r2SCAN+D3(BJ) run on fluorite-type PbO2 finished: E_f = -0.9 eV/atom [expt.: PbO2 (P42/mnm): formation enthalpy -276.65 kJ/mol (298 K)]
DFT-PBEsol run on InAl6Sb7 (space group R3) finished: atomic volume = 30 Å3/atom
DFT-r2SCAN run on Ba3Sc2Cu2O5S2 (space group I4/mmm), +0.5% biaxial strain parallel to (110) finished: effective mass of electrons = 0.46 m_e
rev-vdW-DF2 run on t-Se (remark: doubtful: it relaxed to a cell whose proportions differ from the given one's by over 8%) finished: atomic volume = 25 Å3/atom [expt.: volume 27.10 Å³/atom (diffraction)]
DFT-PBEsol run on Sn3Ge7Si2 (space group Cm) finished: atomic volume = 25 Å3/atom
DFT-r2SCAN run on orthorhombic tridymite (SiO2) (space group C222_1), under uniaxial strain of +2% in the [100] direction, other dimensions fixed finished: calculated direct gap Eg,dir = 6.252 eV [expt.: unstrained SiO2 (P42/mnm): optical gap 8.75 eV (single crystal, 290 K, optical absorption threshold)]
DFT-PBEsol run on L12 Ni3Ge (space group Pm-3m) finished: C44 = 121.2 GPa, ν (Hill average) = 0.303, polycrystalline longitudinal sound velocity = 6.084 km/s, transverse acoustic velocity vT in polycrystalline form = 3.234 km/s, ΘD (elastic) = 484.4 K [expt.: C44 103 GPa (single crystal)]
PBEsol+DMFT run on Ba2Nb5O9 (space group P4/mmm), +2% biaxial strain parallel to (001) finished: maximum long-time d-shell magnetic moment in the paramagnetic phase = 0.175 μB, largest instantaneous d-shell magnetic moment = 1.555 μB, quasi-particle mass in units of the bare band mass = 1.176
DFT-r2SCAN run on GdCoGe3 (space group I4mm) finished: magnetic moment per atom = 1.4 Bohr magnetons per atom
BEEF-vdW run on V2TiReS8 (space group Amm2) finished: N(E) within ~0.4 eV of EF = 0.510 states/eV per atom
DFT-PBEsol run on hexagonal LiO, uniaxial strain ε = +0.75% along [1-100] (remark: doubtful) finished: harmonic average of the effective mass of holes over crystal directions = 2.462 m_e
optB86b-vdW run on Hf2NbMn3 (space group R-3m) finished: N(E) within ~0.2 eV of EF = 0.945 states/eV per atom, spin polarization around the Fermi energy = 29.65 %, largest local spin magnetic moment μ_spin = 0.905 μB
PET-OMat-S (machine-learned potential) run on InSnBi (space group I4mm) finished: bulk elastic modulus = 43 GPa
MS-PBEl run on Fe7InN2 (space group Fm-3m) finished: N(E) within ~0.2 eV of EF = 0.572 states/eV per atom, spin polarization around the Fermi energy = -45.83 %, largest local spin magnetic moment μ_spin = 3.128 μB
DFT-PBEsol run on Rb2SrSn2Se4 (space group C2/m) finished: atomic volume = 32 Å3/atom
PET-OMat-S (machine-learned potential) run on FeCu3 (space group Cmcm) (remark: doubtful) finished: atomic volume = 12 Å3/atom